compound & space group & case & method & remark & result & experimental value \\
\hline
Ge$_{11}$Si & P1 & neutral Ge monovacancy (V$_{\mathrm{Ge}}$) (site 2 of 6), 36-atom simulation cell, Ge-rich chemical potentials & DFT (r2SCAN) & doubtful & E$_{form}$ 3.10 eV & - \\
Ca$_{2}$Pt$_{2}$In(100) & C2/c & t$_{film}$ = 4.8 Å & BEEF-vdW & - & vacuum work function 3.30 eV & - \\
KNaOsCl6 & P312 & Ag substituting for Na, 1 in 6 & BEEF-vdW & - & total spin magnetic moment of the cell 12 μ_B; maximum site-projected spin moment 1.460 μ_B & - \\
TeBiCl & Cmc2$_{1}$ & - & DD-r²SCANH & - & calculated band gap E$_{g}$ 2.17 eV & TeBiCl (polar hexagonal layered, P63mc): band gap = 0.7 eV (optical spectroscopy) \\
marcasite-type nickel diselenide(001) & - & t$_{film}$ = 3.6 Å & hybrid DFT (HSE06) & - & ionization potential (IP) 5.39 eV & - \\
SrCd$_{6}$Ag$_{4}$ & P$\bar{6}$m2 & - & MS-B86bl & - & calculated band gap E$_{g}$ 0.00 eV & - \\
nickel diselenite & C2/c & substitutional Fe impurity at the Ni site (Fe$_{\mathrm{Ni}}$), substituted fraction x = 1/4 & hybrid DFT (HSE06) & - & calculated energy gap between occupied and unoccupied states 3.005 eV; total spin magnetic moment of the cell 2 μ_B; maximum site-projected spin moment 3.621 μ_B & - \\
beta-beryllium oxide & - & substitutional Ru impurity at the Be site (Ru$_{\mathrm{Be}}$), substituted fraction x = 1/16 & DFT (r2SCAN) & - & ΔE$_{sub}$ 9.55 eV & - \\
dimanganese boride(100) & I4/mcm & t$_{film}$ = 7.5 Å & DFT (PBEsol) & doubtful & mean nearest-neighbour (NN) spacing 2.087 Å; extent of the slab's atomic coordinates along the surface normal 6.587 Å; shortest interatomic distance 2.035 Å & - \\
SiSb$_{4}$Te$_{7}$ & P$\bar{3}$m1 & - & DFT (r2SCAN) & - & calculated widest gap in the density of states around E$_{F}$ 0.290 eV; calculated energy gap between occupied and unoccupied states 0.290 eV & - \\
LiBaPO4 & Cc & N substituting for O (site 2 of 4), 1 in 24 & DD-RSH-CAM & doubtful & calculated widest gap in the density of states around E$_{F}$ 5.452 eV & - \\
CsRbOsO$_{4}$ & I$\bar{4}$ & - & DFT-LDA & - & CBM effective mass 2.56 m_e & - \\
SrScSn(100) & P4/nmm & t$_{film}$ = 4.8 Å & DFT-LDA & - & vacuum work function 2.83 eV & - \\
Ti2ZrMoSe8 & - & neutral Se vacancy (next to 1 Mo and 2 Ti) in a sheet, 24-atom cell, from the pure elements & PET-OMat-S (machine-learned potential) & - & E$_{form}$ 1.55 eV & - \\
Pd$_{3}$Au$_{4}$Cu(010) & C2/m & t$_{film}$ = 8.0 Å & DFT (r2SCAN) & - & density of states within about 0.2 eV of the Fermi energy 0.486 states/eV per atom & - \\
CaLa2CSn & P2/m & In substituting for Sn, 1 in 6 & hybrid DFT (HSE06) & doubtful: it includes the strain energy of another functional's geometry & ΔE$_{sub}$ 1.20 eV & - \\